DFT results

Pt7VO16 (C2/m) by r2SCAN+U -> largest atomic magnetic moment 0.88 Bohr magnetons, saturation magnetisation μ_0M_s 0.00 T, ferromagnetic stabilization energy relative to the lowest competing magnetic order -5 meV per magnetic atom
GeP₃ (R-3m) by r2SCAN+rVV10 -> formation enthalpy 0.01 eV/atom
6H-BaTiO₃ by HSE06 hybrid DFT -> volume per atom 13.1 Å^3/atom [measured: volume 13.21 Å³/atom (296 K, diffraction)]
Ba₄Pt₂Si (I-42d) by a learned potential, on a structure that the potential relaxed and DFT didn't -> volume after relaxation with a machine-learning interatomic potential instead of DFT 32.42 Å^3/atom, MLFF formation energy E_form of the MLFF-optimised structure without DFT re-optimisation -0.521 eV/atom, ML-potential decomposition energy (negative if stable, structure relaxed by the potential and not by DFT) 147 meV/atom
CsCuPTeSe₂ (P2₁/c) by r2SCAN meta-GGA -> ρ_calc 4.56 g/cm^3, decomposition energy (negative if stable) 29 meV/atom, cohesion energy 3.10 eV/atom
TlNbSe₃ (P2₁2₁2₁) by r2SCAN+rVV10 -> tensile modulus 46 GPa
Y3Pd8Sb4 (Fm-3m) by r2SCAN, from the Fermi surface -> average plasma frequency ωp 2.42 eV
Ni₄Be₂GeSi (P4/mmm) by r2SCAN meta-GGA -> net magnetization 0.00 μB per atom
Si2C5 (Pna21) by r2SCAN meta-GGA -> volume per atom 12.3 Å^3/atom
Cu₃FeTa₃O₁₂ (R-3), temperature: 300 by Boltzmann equation in PET-OMat, on a structure that the potential relaxed and DFT didn't -> phonon ⟨Γ/ω⟩ at room temperature (MLIP, BTE) 1.81 %, MLIP-BTE fraction of phonon thermal conductivity arising from intermode tunneling at room temperature 7.29 %, 4-phonon scattering normalised by total scattering for heat-transporting modes at room temperature (phonon Boltzmann equation, MLFF) 6.2 %, phonon mean free path at 50% cumulative lattice thermal conductivity at room temperature (BTE, machine-learning potential) 26.8 nm
Pd₆PH₂ (P222₁) by r2SCAN meta-GGA -> net magnetization 0.00 μB per atom
ZnMnSnN₃ (C222) by r2SCAN meta-GGA -> ρ_calc 6.15 g/cm^3, decomposition energy (negative if stable) 127 meV/atom, cohesion energy 3.83 eV/atom